| Compound | Space group | System | observed | Method | Result |
|---|---|---|---|---|---|
| rhombohedral Mg2LaTaO6 | R-3 | - | - | DFT-HSE06 | computed smallest direct gap 5.943 eV |
| Bi3As5Te6 | Pm | -2% biaxial strain in the (001) plane | - | DFT-r2SCAN | atomic volume 30.2 Å3/atom |
| ZrNiSi | Pnma | - | - | SOGGA | formation energy -1.03 eV atom⁻¹ |
| monoclinic Tl2GeBr3Cl2I | Cm | - | - | DFT-PBEsol | effective mass of electrons 0.59 mₑ |
| trigonal Ta5W4 | P-3m1 | - | - | PET-OMat-S (machine-learned potential) | lowest q = 0 optical phonon frequency ν_opt (minus sign if imaginary) 89.23 1/cm |
| monoclinic NaTaI6 | C2/m | - | - | HSE06+D3 | computed E_g 1.78 eV |
| Ni2In-type strontium difluoride | - | external pressure of 3 GPa | SrF2 (Fm-3m) at ambient pressure: volume = 15.54 Å³/atom (diffraction) | DFT-PBEsol | atomic volume 13.3 Å3/atom |
| tetragonal MoPt2Cd | P4/mmm | - | - | PET-OMat-S (machine-learned potential) | elastic constant C44 55.99 GPa; highest Gamma-point phonon wavenumber of the calculated cell 220.7 1/cm; VRH Poisson's ratio 0.338; polycrystalline longitudinal sound velocity 4.112 km/s; v_t (polycrystal) 2.033 km/s; θ_D from the mean sound velocity 267.0 K |
| monoclinic CuScTe2 | Pm | same cell size and shape as CuAlTe2 | - | TASK | computed smallest direct gap 1.985 eV |
| rhombohedral SrAl2PbO6 | R32 | - | - | DFT-PBEsol | formation energy -2.36 eV atom⁻¹ |
| orthorhombic HfPd6Al | Amm2 | - | - | r²SCAN+SOC | D(E) averaged from about 0.4 eV below to about 0.4 eV above E_F 0.436 states/eV per atom |
| orthorhombic MgIn2SnN4 | Pmm2 | - | - | DFT-PBEsol | formation energy -0.09 eV atom⁻¹ |
| hexagonal Zr3O | P6322 | external pressure of 5 GPa | - | DFT-PBEsol | D(E) averaged from about 0.2 eV below to about 0.2 eV above E_F 0.663 states/eV per atom |
| trigonal MgAl2ZrO6 | P-3m1 | - | - | rigid-ion Morse (force field) | elastic constant C44 103.5 GPa; VRH Poisson's ratio 0.344; polycrystalline longitudinal sound velocity 8.224 km/s; v_t (polycrystal) 4.006 km/s; θ_D from the mean sound velocity 609.5 K |
| Sc4AuNi2Zn | R-3m | - | - | DFT-PBEsol | D(E) averaged from about 0.2 eV below to about 0.2 eV above E_F 0.769 states/eV per atom; shear modulus (VRH average) 36.88 GPa; Hill-averaged Young's modulus 99.34 GPa; elastic constant C11 163.9 GPa; elastic constant C12 84.22 GPa; elastic constant C13 79.94 GPa |
| tetragonal CaCoNiSi2 | I-4m2 | - | - | DFT (LDA) | D(E) averaged from about 0.2 eV below to about 0.2 eV above E_F 0.712 states/eV per atom; shear modulus (VRH average) 65.86 GPa; Hill-averaged Young's modulus 168.4 GPa; elastic constant C11 207.0 GPa; elastic constant C12 65.37 GPa; elastic constant C13 99.76 GPa |